Simulation summary

Ni8CN (P4/mmm) by MACE-MPA-0 (machine-learned potential) → modulus of rigidity (Hill average) 80.97 GPa, VRH-averaged elastic modulus E 216.1 GPa, stiffness matrix element C11 371.3 GPa, stiffness matrix element C12 141.8 GPa, stiffness matrix element C13 139.6 GPa, stiffness matrix element C33 373.0 GPa
PbB2GeO6 (R-3) by SevenNet-0 (machine-learned potential) → modulus of rigidity (Hill average) 49.21 GPa, VRH-averaged elastic modulus E 129.3 GPa, stiffness matrix element C11 253.0 GPa, stiffness matrix element C12 85.70 GPa, stiffness matrix element C13 82.56 GPa, stiffness matrix element C33 116.7 GPa
rock-salt SnS by PBEsol → modulus of rigidity (Hill average) 33.42 GPa, VRH-averaged elastic modulus E 84.95 GPa, stiffness matrix element C11 155.7 GPa, stiffness matrix element C12 14.82 GPa, stiffness matrix element C44 19.23 GPa, isotropic Poisson ratio (VRH) 0.271 [measured: SnS (Pnma): shear modulus 14.5 GPa (ultrasonic pulse echo), Young's modulus 39.6 GPa (ultrasonic pulse echo), Poisson's ratio 0.251 (polycrystal, 97% dense, ultrasonic longitudinal and transverse speeds)]
ordered WS0.25Se1.5Te0.25 (Cm) by PET-OMat-S+D3(BJ) (machine-learned potential) → modulus of rigidity (Hill average) 35.48 GPa, VRH-averaged elastic modulus E 87.69 GPa, isotropic Poisson ratio (VRH) 0.236
ordered BaTi0.5Zr0.5O3 (P4/mmm) by PBEsol+U → modulus of rigidity (Hill average) 105.3 GPa, VRH-averaged elastic modulus E 261.4 GPa, stiffness matrix element C11 317.5 GPa, stiffness matrix element C12 92.26 GPa, stiffness matrix element C13 93.49 GPa
Co2TiAg (Pmm2) by MACE-MPA-0 (machine-learned potential) → modulus of rigidity (Hill average) 27.15 GPa, VRH-averaged elastic modulus E 75.57 GPa, isotropic Poisson ratio (VRH) 0.392, speed of sound (longitudinal, polycrystalline) 4.349 km/s, shear sound speed (polycrystalline) 1.835 km/s, Debye temperature (elastic) 255.8 K
CoNi2Cu (C2/m) by PET-OMat-S (machine-learned potential) → modulus of rigidity (Hill average) 81.91 GPa, VRH-averaged elastic modulus E 214.3 GPa, isotropic Poisson ratio (VRH) 0.308, speed of sound (longitudinal, polycrystalline) 5.715 km/s, shear sound speed (polycrystalline) 3.011 km/s, Debye temperature (elastic) 450.4 K
LaScNb2O8 (C2) by MACE-MPA-0+D3(BJ) (machine-learned potential) → modulus of rigidity (Hill average) 49.98 GPa, VRH-averaged elastic modulus E 134.2 GPa